When Sr2ZrRuO6 (space group I4/m) ((001)-plane biaxial strain: +3.6%) is calculated with TPSS, the net moment is 0.20 μB per atom.
We ran DFT (PBE) on Na2InCrO4 (space group C2/m) (-1.5% biaxial strain in the (001) plane) and found that its net moment is 0.38 μB per atom.
We ran r2SCAN meta-GGA on Li5Cr2Ni5O12 (space group C2) and found that its net moment is 0.54 μB per atom.
When PdFe (space group R-3m) is calculated with DFT-LDA, the net moment is 1.56 μB per atom. When Fe0.5Pd0.5 (alloy, Fm-3m) is measured, the saturation moment per atom is 1.586 μB.
We ran DFT (PBE) on Hf4Fe7Ge6 (space group Im-3m) and found that its net moment is 0.28 μB per atom.
We ran PBE+U on Ca2CrV2O9 (space group P21) and found that its net moment is 0.14 μB per atom.
We ran RPBE on MnFe2CoNi8 (space group Pmm2) (under uniaxial strain of +1.2% in the [010] direction) and found that its net moment is 1.32 μB per atom.
When TiNb3Co4 (space group P4/mmm) ((001)-plane biaxial strain: +2%) is calculated with PW91, the net moment is 0.71 μB per atom.